Q: What does MACE-MPA-0 (machine-learned potential) give for Ge3C in P63mc (+2.25% biaxial strain in the (0001) plane)?
A: The mean atomic volume is 17.4 Å3/atom.

Task: estimate the PBEsol result for Nb₄VC₂N₃ in #8 (-2% equibiaxial strain in (001)).
Answer: mean atomic volume 10.1 Å3/atom

Task: estimate the PBE+D3(BJ) result for γ-HAlO₂ in #36 (+1.6% equibiaxial strain in (010)).
Answer: mean atomic volume 8.1 Å3/atom
In experiments on unstrained HAlO2 (Cmc21), the volume is 8.16 Å³/atom (diffraction).

Q: What does PBE give for MgY₄ScOs₂ in #166 (under 4.5 GPa pressure)?
A: The mean atomic volume is 21.4 Å3/atom.

Q: What does PBEsol give for CuAlW₂O₈ in #15?
A: The mean atomic volume is 10.4 Å3/atom.

Q: What does optB88-vdW give for SnMoS₄ in #187?
A: The mean atomic volume is 20.8 Å3/atom.

Task: estimate the revTPSS result for RuCo3Si8 in C2/m.
Answer: mean atomic volume 13.0 Å3/atom

Task: estimate the SevenNet-l3i5+D3(BJ) (machine-learned potential) result for Mo₄SSe₆Te in #6 (+1.5% axial strain in the [010] direction).
Answer: mean atomic volume 20.3 Å3/atom

Task: estimate the PBE result for TaMo₃N₄ in #166.
Answer: mean atomic volume 10.4 Å3/atom

Q: What does PBE give for rhombohedral double perovskite Ba₂LaIrO₆ (+2.4% equibiaxial strain in (0001))?
A: The mean atomic volume is 16.5 Å3/atom.

Task: estimate the r2SCAN+rVV10 result for boron antimonide (BSb) in #194.
Answer: mean atomic volume 23.6 Å3/atom

Q: What does PBE+D3(BJ) give for W₃MoTe₈ in #6 (+1% equibiaxial strain in (001))?
A: The mean atomic volume is 24.8 Å3/atom.

Task: estimate the PBEsol result for BaZnSeTe in #160.
Answer: mean atomic volume 29.1 Å3/atom

Q: What does rigid-ion Morse (force field) give for α-quartz silicon dioxide in #152 (+0.75% equibiaxial strain in (0001))?
A: The mean atomic volume is 12.8 Å3/atom.
Experimentally, unstrained SiO2 (P3121) has a volume of 12.58 Å³/atom (diffraction).

Task: estimate the r²SCAN result for LiOsSn₂O₆ in #225.
Answer: mean atomic volume 11.9 Å3/atom

Task: estimate the PBEsol result for CoFe in R-3m (-1.5% uniaxial strain along [0001]).
Answer: mean atomic volume 10.8 Å3/atom
Measurements on unstrained CoFe (Pm-3m) find a volume of 11.66 Å³/atom (diffraction).

Q: What does PET-OMat-S (machine-learned potential) give for FeNiN in P4/mmm (+1.5% biaxial strain in the (001) plane)?
A: The mean atomic volume is 9.9 Å3/atom.

Q: What does PBE give for Ni4Cu3Al11 in Amm2?
A: The mean atomic volume is 14.3 Å3/atom.

Q: What does PET-OMAD-S (machine-learned potential) give for L11 PtCu (+0.5% equibiaxial strain in (0001))?
A: The mean atomic volume is 13.5 Å3/atom.

Q: What does SevenNet-0 (machine-learned potential) give for BaSrF₄ in #129 (+0.5% equibiaxial strain in (001))?
A: The mean atomic volume is 18.9 Å3/atom.

Task: estimate the PBE result for delta-molybdenum mononitride in #186 (+0.75% axial strain in the [0001] direction).
Answer: mean atomic volume 10.2 Å3/atom
In the lab, unstrained MoN (P63mc) shows a volume of 10.01 Å³/atom (diffraction).

Q: What does r²SCAN give for MgSiP2O8 in Amm2?
A: The mean atomic volume is 10.1 Å3/atom.

Task: estimate the PET-MAD-S 1.6+D3(BJ) (machine-learned potential) result for W4S7Se in P3m1 (-1% biaxial strain in the (0001) plane).
Answer: mean atomic volume 18.0 Å3/atom

Q: What does PET-MAD-S 1.6 (machine-learned potential) give for MgSnN2 in P3m1?
A: The mean atomic volume is 14.1 Å3/atom.

Q: What does r²SCAN give for Rb2MoCl6 in Fm-3m?
A: The mean atomic volume is 28.0 Å3/atom.

Q: What does PBE give for B20 RuGe?
A: The mean atomic volume is 14.6 Å3/atom.

Q: What does PET-OMAD-S (machine-learned potential) give for WGeSi2O8 in Pm?
A: The mean atomic volume is 9.0 Å3/atom.

Q: What does MACE-MPA-0 (machine-learned potential) give for MnFe₂Ni₃ in #10?
A: The mean atomic volume is 11.5 Å3/atom.

Task: estimate the PET-OMat-S (machine-learned potential) result for CsBaI₃ in #221.
Answer: mean atomic volume 62.6 Å3/atom

Q: What does LDA give for In3GaP4 in Amm2 (-0.75% biaxial strain in the (001) plane)?
A: The mean atomic volume is 23.4 Å3/atom.

Task: estimate the PBE result for α-Ti in P63/mmc.
Answer: mean atomic volume 17.4 Å3/atom
Experimentally, it has a volume of 17.66 Å³/atom (diffraction).

Task: estimate the PET-MAD-S 1.6 (machine-learned potential) result for InGa₂Sb₃ in #44 (+1% equibiaxial strain in (001)).
Answer: mean atomic volume 31.2 Å3/atom